Calculated properties

DFT (PBEsol) gives Sc3Ga5BAl3N12 (space group P31m) an electron effective mass m* of 0.27 m_e. AM05 predicts that ordered Si0.5Ge0.125Sn0.375 (space group No. 3) has a density of states within about 0.4 eV of the Fermi energy of 0.061 states/eV per atom. DFT (PBE) predicts that a neutral V_Zr center (site 1 of 2) in ordered Hf0.25Zr0.75O2 (space group No. 121) (24-atom host supercell, chemical potentials taken from the elemental phases) has a ΔE_f of 16.0 eV. PW91 gives the (001) surface of NaLuO2 (space group I41/amd) (10.1 Å film) (remark: doubtful: it includes the strain energy of another functional's geometry) an E_surf of 0.8 J/m2. optB88-vdW predicts that Re2MoO9 (space group P-3m1) has a density of states within about 0.4 eV of the Fermi energy of 0.186 states/eV per atom. When Sb2S3 (orthorhombic) is measured, the band gap is 1.7 eV (0 K, approximate). HSEsol gives Sb2S3 (space group R-3m) a computed E_g of 0.7 eV. r2SCAN meta-GGA predicts that a (001) film of YbTe (about 12 Å thick, with Pb for the outermost Yb) (remark: 4f levels left out) has an EA of 3.4 eV. DFT-LDA gives ordered Ge0.5Si0.5O2 (space group No. 113) a computed E_g of 3.3 eV. DFT (PBE) predicts that the (010) face of TaW (space group No. 65) (slab thickness = 9.2 Å) has a vacuum work function of 4.8 eV. r²SCAN+rVV10 gives the (010) surface of HfCoNiSi2 (space group C2/m) (5.5 Å film) (remark: doubtful: it includes the strain energy of another functional's geometry) an E_surf of 2.8 J/m2. r2SCAN meta-GGA gives a S_P center (site 2 of 3) in ordered Ta0.5Nb0.5Mo2P3 (space group No. 8) (sublattice concentration 1/12) a ΔE_sub of 0.3 eV. r2SCAN meta-GGA predicts that ordered Al0.25In0.5Ga0.25Se (space group No. 23) has a V/N of 26 Å³/atom. DFT (PBE) gives Mn substituting for Ti in TiNbSiGe (space group Cm) (1 in 8) a ΔE_sub of 1.2 eV. MACE-MPA-0 (machine-learned potential) predicts that As substituting for S (site 2 of 2) in Cd3S2Se (space group P3m1) (1 in 8) has a ΔE_sub of 1.4 eV. r2SCAN meta-GGA predicts that CGe4Si3 (space group No. 160) has a length of lattice vector a of 3.758 Å, a unit-cell parameter c of 37.16 Å, a mass density of 4.239 g/cm³, an avg. NN distance r_NN of 2.246 Å and a minimum atomic pair distance r_min of 2.004 Å. vdW-DF-cx predicts that a neutral Mo vacancy in 2H-MoS2 (space group P63/mmc) (24-atom cell) (remark: doubtful: the moment doesn't fit the electron count, so bands are partly filled on this k-mesh) has a net spin magnetization integrated over the cell of 1.859 μB and a largest on-site spin moment of 0.255 μB. r2SCAN meta-GGA predicts that the (100) surface of MoNi3 (space group Pmmn) (6.4 Å film) has a vacuum work function of 5.0 eV. When K2PdBr4 (P4/mmm) is measured, the volume is 33.79 Å³/atom (diffraction). DFT (PBEsol) gives K2PdBr4 (space group P4/mmm) a V/N of 33 Å³/atom. PBE+D3(BJ) predicts that a neutral Se_Sn center (next to 6 Se) in ordered SnS0.5Se1.5 (space group No. 156) (24-atom supercell) has a computed maximum bandgap in the neighbourhood of the Fermi energy of 0.598 eV and a computed energy gap between occupied and unoccupied states of 0.598 eV. DFT-LDA gives S substituting for Se (site 1 of 4) in BiSbSe2Te (space group Cm) (1 in 12) a ΔE_sub of 0.0 eV. DFT (PBEsol) predicts that the (100) face of ordered Zr0.5Ti0.5Si (space group No. 11) (slab thickness = 10.3 Å) has a density of states within about 0.2 eV of the Fermi energy of 0.579 states/eV per atom. DFT (PBEsol) gives the (11-20) face of ordered Ga0.2Al0.8P0.4Sb0.6 (space group No. 160) (slab thickness = 4.2 Å) an EA of 3.8 eV. MACE-MPA-0 (machine-learned potential) gives the (11-20) face of Al2AsEuGa (space group No. 156) (slab thickness = 8.5 Å) an E_surf of 0.7 J/m2. PBE+D3(BJ) predicts that a 2D form of BiI2S2Sb (space group No. 26) (layer count 1) has a heat of formation of -0.5 eV/atom.